Simulation summary

Calculations on a two-dimensional crystal of InGaSe2 with PBEsol+D3 yield a calculated widest gap near the Fermi level of 1.708 eV and a calculated gap between filled and empty levels of 1.708 eV.
With HSE, we obtain for Li4NF (space group I41/a, No. 88) a calculated widest gap near the Fermi level of 3.450 eV and a calculated gap between filled and empty levels of 3.450 eV.
Calculations on a neutral Ge vacancy (4-fold site) in γ-Ge3N4 (space group Fd-3m) (28-atom cell) with HSE06@PBE yield a calculated widest gap near the Fermi level of 1.411 eV and a calculated gap between filled and empty levels of 1.175 eV.
Calculations on a neutral vacancy on the tin sublattice (site 1 of 2) in SnGeSiN4 (space group Pm, No. 6) (28-atom supercell) with GGA-PBE yield a calculated widest gap near the Fermi level of 0.566 eV and a calculated gap between filled and empty levels of 0.000 eV.
Calculations on Mg2ZnO3 (space group C2/m, No. 12) with HSE06@PBE yield a calculated widest gap near the Fermi level of 4.651 eV and a calculated gap between filled and empty levels of 4.651 eV.
With HSEsol, we obtain for neutral interstitial titanium in LT-TiPtGe (48-atom supercell) (remark: doubtful) a calculated widest gap near the Fermi level of 0.870 eV.
With GGA-PBEsol, we obtain for neutral germanium on the silicon site (site 3 of 5) in Ge3Si5 (space group P3m1, No. 156) (32-atom supercell) a calculated widest gap near the Fermi level of 0.201 eV and a calculated gap between filled and empty levels of 0.201 eV.
With GGA-PBE, we obtain for a neutral vacancy on the oxygen sublattice (next to 2 Ta) in K2TaNbO6 (space group P4mm, No. 99) (30-atom supercell) (remark: doubtful: the moment doesn't fit the electron count, so bands are partly filled on this k-mesh) a calculated widest gap near the Fermi level of 1.756 eV and a calculated gap between filled and empty levels of 0.000 eV. Measurements on undoped KTa0.5Nb0.5O3 (alloy) find a band gap of 3.6 eV.
Calculations on aluminum orthotantalate (AlTaO4) (space group Pbcn, No. 60) with HSEsol yield a calculated widest gap near the Fermi level of 4.926 eV and a calculated gap between filled and empty levels of 4.926 eV.
With HSE, we obtain for indium incorporated on the tin sublattice in lead tin tetrafluoride (PbSnF4) (space group C2221, No. 20) (sublattice concentration 1/4) (remark: doubtful) a calculated widest gap near the Fermi level of 1.578 eV and a net spin moment of the cell of 1 μB. In the lab, undoped PbSnF4 (fluorite, Fm-3m) shows a band gap of 3.5 eV (quenched to room temperature).
With HSE06@PBE, we obtain for WMoTe4 (space group P-3m1, No. 164) a calculated widest gap near the Fermi level of 1.112 eV and a calculated gap between filled and empty levels of 1.112 eV.
Calculations on ScSi2TaO8 (space group I-4m2, No. 119) with HSE yield a calculated widest gap near the Fermi level of 5.287 eV and a calculated gap between filled and empty levels of 5.287 eV.
With r²SCAN, we obtain for Sn3Ge2SiN8 (space group C2/m, No. 12) a calculated widest gap near the Fermi level of 1.463 eV and a calculated gap between filled and empty levels of 1.463 eV.
Calculations on a neutral vacancy on the zinc sublattice (site 1 of 2) in CdMgZn2S4 (space group P3m1, No. 156) (32-atom supercell) with GGA-PBEsol (remark: doubtful: the moment doesn't fit the electron count, so bands are partly filled on this k-mesh) yield a calculated widest gap near the Fermi level of 1.673 eV and a calculated gap between filled and empty levels of 0.000 eV.
With r2SCANh, we obtain for a neutral vacancy on the germanium sublattice in GeSb2Se2Te2 (space group R3m, No. 160) (28-atom supercell) a calculated widest gap near the Fermi level of 0.344 eV and a calculated gap between filled and empty levels of 0.000 eV.
Calculations on Ge3Si3N8 (space group Pm, No. 6) with HSE yield a calculated widest gap near the Fermi level of 4.950 eV and a calculated gap between filled and empty levels of 4.950 eV.
Calculations on beryllium incorporated on the aluminum sublattice (next to 1 As and 3 Sb) in Al2AsSb (space group R3m, No. 160) (sublattice concentration 1/14) with r²SCAN yield a calculated widest gap near the Fermi level of 0.961 eV and a calculated gap between filled and empty levels of 0.000 eV.
Calculations on Ca4Te3Se (space group Pm-3m, No. 221) with HSE06@PBE yield a calculated widest gap near the Fermi level of 2.471 eV and a calculated gap between filled and empty levels of 2.471 eV.
Calculations on Al2PAs (space group Pm) with r²SCAN yield a calculated widest gap near the Fermi level of 1.696 eV and a calculated gap between filled and empty levels of 1.696 eV.
Calculations on a neutral vacancy on the oxygen sublattice (site 1 of 8) in Hf3ZrO8 (space group P1, No. 1) (36-atom supercell) with HSE06@PBE yield a calculated widest gap near the Fermi level of 3.673 eV and a calculated gap between filled and empty levels of 1.922 eV.
Calculations on a neutral vacancy on the oxygen sublattice (site 3 of 3) in diindium trioxide (In2O3) (space group R3m, No. 160) (35-atom supercell) with r2SCANh+D4 yield a calculated widest gap near the Fermi level of 1.089 eV and a calculated gap between filled and empty levels of 0.244 eV. When undoped In2O3 (cubic, Ia-3) is measured, the band gap is 2.6 eV (indirect, forbidden).
With HSE06@PBE, we obtain for monoclinic hafnium(IV) oxide a calculated widest gap near the Fermi level of 5.900 eV and a calculated gap between filled and empty levels of 5.900 eV. When HfO2 (P21/c) is measured, the band gap is 6.0 eV (monoclinic, approximate).
With HSE, we obtain for a neutral vacancy on the zirconium sublattice (site 1 of 2) in HfZr2TiO8 (space group Pm, No. 6) (24-atom supercell) a calculated widest gap near the Fermi level of 1.510 eV, a calculated gap between filled and empty levels of 0.082 eV, a net spin moment of the cell of 4 μB and a largest spin moment on one atom of 0.904 μB.
With GGA-PBEsol, we obtain for Ga substituting for Si (site 6 of 6) in SiC (space group Cm) (1 in 12) a calculated widest gap near the Fermi level of 0.403 eV and a calculated gap between filled and empty levels of 0.000 eV. Measurements on undoped SiC (α, P63mc) find a band gap of 3.03 eV (0 K, indirect).
Calculations on BiSb3Se6 (space group R3m, No. 160) with LDA (VWN) (remark: doubtful: the k-points may have missed a band edge, or a crossing of bands) yield a calculated widest gap near the Fermi level of 0.241 eV and a calculated gap between filled and empty levels of 0.241 eV.
With HSE03, we obtain for AgZn2InSe4 (space group P1, No. 1) a calculated widest gap near the Fermi level of 0.711 eV and a calculated gap between filled and empty levels of 0.711 eV.
Calculations on mercury incorporated on the aluminum sublattice (next to 1 As and 3 P) in Al4P3As (space group Amm2, No. 38) (sublattice concentration 1/16) with B3LYP yield a calculated widest gap near the Fermi level of 1.850 eV and a calculated gap between filled and empty levels of 0.000 eV.
Calculations on Pb substituting for K in KTaO3 (space group Pm-3m) (12.5% Pb) with GGA-PBE yield a calculated widest gap near the Fermi level of 2.226 eV and a calculated gap between filled and empty levels of 0.000 eV. In experiments on undoped KTaO3 (perovskite, Pm-3m), the band gap is 3.5 eV (approximate).
With HSE06+D3(BJ), we obtain for a neutral vacancy on the sulfur sublattice (next to 1 Bi and 1 Sb) in BiSbS3 (space group C2, No. 5) (30-atom supercell) a calculated widest gap near the Fermi level of 1.298 eV and a calculated gap between filled and empty levels of 1.298 eV.
Calculations on YSc2N3 (space group P2/m, No. 10) with LAK yield a calculated widest gap near the Fermi level of 0.602 eV and a calculated gap between filled and empty levels of 0.602 eV.
Calculations on TiSi2O6 (space group C2, No. 5) with PBEsol0 yield a calculated widest gap near the Fermi level of 6.858 eV and a calculated gap between filled and empty levels of 6.858 eV.
With HSE, we obtain for InGa3N4 (space group P3m1) a calculated widest gap near the Fermi level of 1.888 eV and a calculated gap between filled and empty levels of 1.888 eV. When InGa3N4 (alloy, P63mc) is measured, the band gap is 2.55 eV (film, 105 nm, 295 K, optical transmission).